With PET-OMat-S (machine-learned potential), we obtain for Na6CTe (space group R-3m) a heat of formation of 0.19 eV atom⁻¹.
With r2SCAN+D3(BJ)-ATM, we obtain for InAlCdO4 (space group R3m) a harmonic mean of the directional hole effective masses of 2.728 m_e.
With LDA, we obtain for MgIn2GeO6 (space group P-6m2, No. 187) (remark: doubtful: the gap is so narrow that the bands may be crossed or inverted) a computed minimum direct band gap of 0.387 eV.
With LDA, we obtain for InGaAl2P4 (indium gallium aluminum phosphide) (space group R3m, No. 160) (-1.5% strain applied along the [0001] axis) a harmonic mean of the directional hole effective masses of 0.345 m_e.
With vdW-DF-cx, we obtain for BN (space group Fmm2) (+2% uniaxial strain along [010]) a volume per atom of 8.9 Å³ per atom. Measurements on unstrained BN (F-43m) find a volume of 5.91 Å³/atom (diffraction).
With PBEsol, we obtain for Fe4Co5Pd (space group Cmmm) a magnetic moment of 1.94 μB per atom.
Calculations on MgZnO2 (magnesium zinc oxide) (space group Pmn2_1, No. 31) (biaxial ε∥ = -2%, (001) plane) with PBE yield a volume per atom of 12.1 Å³ per atom.
With LDA, we obtain for Cd5SeTe4 (space group I4/mmm, No. 139) (under 3 GPa) a DOS near EF (about ±0.2 eV) of 0.417 states/eV per atom.
With r²SCAN, we obtain for La2AlNiO6 (lanthanum aluminum nickel oxide) (space group P4/mmm, No. 123) (biaxial ε∥ = -0.5%, (001) plane) a DOS near EF (about ±0.2 eV) of 0.115 states/eV per atom and a spin polarization near the Fermi level of -4.99 %.
Calculations on CuPbH3 (copper lead hydride) (space group Pm-3m, No. 221) with PBEsol yield a DOS near EF (about ±0.2 eV) of 0.211 states/eV per atom.
With PBE, we obtain for Sn2Ge3Te5 (space group C2/m) a distance from tellurium to the closest atom in its first coordination shell of 2.995 angstrom and a maximum first-shell Te–neighbour separation r_max of 3.172 angstrom.
With r²SCAN, we obtain for Au2AgCu (space group Fm-3m) (remark: doubtful: it includes the strain energy of another functional's geometry) a heat of formation of 0.01 eV atom⁻¹.
With PBE, we obtain for SnSiO4 (space group F-43m, No. 216) an aggregate compressional wave velocity VP of 7.228 km/s, a transverse wave speed cT in a polycrystalline solid of 2.948 km/s and a Debye characteristic temperature from elastic data of 350.4 K.
With PBEsol, we obtain for B2 YAu (space group Pm-3m) a DOS near EF (about ±0.2 eV) of 0.593 states/eV per atom, an average Fermi velocity of 6.096 10⁵ m/s, a Hill shear modulus of 36.13 GPa, a modulus of elasticity (Hill average) of 96.33 GPa, an elastic constant C11 of 140.4 GPa and an elastic constant C12 of 74.20 GPa.
Calculations on H4NiO2Cl2 (space group C2/m) with PBE yield a volume per atom of 12.6 Å³ per atom.
With PBE, we obtain for Ba2CoNiTe4 (space group P4mm) a magnetic moment of 0.06 μB per atom.